{"compound": "hexagonal ZrMnGaC", "space_group": "P-6m2, hexagonal", "method": "r2SCAN", "net magnetic moment μ [μ_B/atom]": 0.62}
{"compound": "hexagonal PtTe", "space_group": "P6_3/mmc, hexagonal", "method": "PBEsol", "atomic volume [A^3/atom]": 21.4, "observed": "volume = 19.93 Å³/atom (diffraction)"}
{"compound": "trigonal GdInO3", "space_group": "P3m1, trigonal", "system": "(1,1) superlattice", "method": "DSH", "computed bandgap [eV]": 3.95}
{"compound": "monoclinic La2S3", "space_group": "P2_1/m, monoclinic", "method": "r2SCAN", "formation energy from the elements [eV/atom]": -2.47, "observed": "La2S3 (phase not stated): formation enthalpy = -289 kcal/mol (298 K)"}
{"compound": "tetragonal Y4CdPdAg2", "space_group": "P4/mmm, tetragonal", "system": "(1,1) superlattice", "method": "LDA (VWN)", "computed bandgap [eV]": 0.00}
{"compound": "trigonal ordered Cd0.5Hg0.5Te", "space_group": "P3m1, trigonal", "system": "(1,1) superlattice", "method": "PET-OMat-S+D3(BJ) (machine-learned potential)", "K0 [GPa]": 41}
{"compound": "rhombohedral Cu3Ni3Li2", "space_group": "R-3m, rhombohedral", "system": "(1,1) superlattice", "method": "MACE-MPA-0 (machine-learned potential)", "K0 [GPa]": 111}
{"compound": "cubic NbIrSi", "space_group": "F-43m, cubic", "method": "HSE06", "formation energy from the elements [eV/atom]": -0.95}
{"compound": "inverse Heusler Mn2CoGe", "space_group": "F-43m, cubic", "method": "LDA", "remark": "doubtful", "net magnetic moment μ [μ_B/atom]": 0.75, "observed": "saturation moment per atom = 0.7475 μB (polycrystal, 5 K, SQUID)"}
{"compound": "SbAs5", "space_group": "Cm", "method": "r2SCAN", "average DOS within approximately ±0.4 eV of the Fermi level [states/eV per atom]": 0.137}
{"compound": "trigonal ZrVTe4", "space_group": "P-3m1, trigonal", "system": "(1,1) superlattice", "method": "rev-vdW-DF2", "net magnetic moment μ [μ_B/atom]": 0.20}
{"compound": "rhombohedral ordered PbSe0.5S0.5", "space_group": "R-3m, rhombohedral", "system": "(1,1) superlattice", "method": "optB86b-vdW", "atomic volume [A^3/atom]": 27.7}
{"compound": "cubic Y3TiO", "space_group": "Pm-3m, cubic", "method": "BEEF-vdW", "remark": "doubtful: the run may have ended in a false, metastable or unconverged electronic or spin state", "average DOS within approximately ±0.4 eV of the Fermi level [states/eV per atom]": 1.263, "maximum atom-resolved spin moment [Bohr magnetons]": 0.001}
{"compound": "tetragonal AgAu2InBi2", "space_group": "P-4m2, tetragonal", "method": "PBEsol+D3", "computed bandgap [eV]": 0.00}
{"compound": "orthorhombic TiWRu6Al4", "space_group": "Pmmm, orthorhombic", "system": "(1,1) superlattice", "method": "PBEsol", "atomic volume [A^3/atom]": 13.7}
{"compound": "tetragonal ordered ZnSe0.5S0.5", "space_group": "P4/nmm, tetragonal", "system": "(4,4) superlattice", "method": "HSE06", "atomic volume [A^3/atom]": 17.7}